First-principles data

Task: estimate the PBE+U result for AgMn2BiO4 [P4/nmm].
Answer: largest on-site spin moment 4.530 μ_B

Task: estimate the MACE-MPA-0 (machine-learned potential) result for Ga$_4$Al$_2$Sb$_2$PN$_3$ [Pm, no. 6] (+2.4% [001] uniaxial strain).
Answer: strain-induced change in total energy 2.829 meV/atom and σ (uniaxial, tension positive) 1.974 GPa

Task: estimate the PET-OMAD-S (machine-learned potential) result for filled skutterudite LaRu4As12 [Im-3].
Answer: E$_{form}$ -0.49 eV/atom

Q: What does PET-OMat-S (machine-learned potential) give for MnFe$_2$Pd$_2$Ni$_7$ [P4mm, no. 99] (remark: without LO-TO splitting)?
A: The highest Γ-point phonon frequency is 272 cm-1.

Q: What does revPBE give for bcc Fe [Im$\bar{3}$m, no. 229] (relaxed from Fmmm) (remark: doubtful: it includes the strain energy of another functional's geometry)?
A: The energy relative to hcp is -137.6 meV/atom.

Q: What does DFT-PBEsol give for ordered Al$_{0.5}$Ga$_{0.5}$As [P$\bar{4}$m2, no. 115] (+1.6% (001) biaxial strain)?
A: The theoretical E$_{gap}$ is 0.84 eV.

Q: What does DFT-PBE give for GeHfO$_4$ [Cmmm, no. 65]?
A: The volume per atom is 11.3 Å³/atom.
Measurements on GeHfO4 (I41/a) find a volume of 10.34 Å³/atom (diffraction).

Task: estimate the DFT-PBE result for K2Ag2SeTe [P4mm] (remark: without LO-TO splitting).
Answer: highest Γ-point phonon frequency 130 cm-1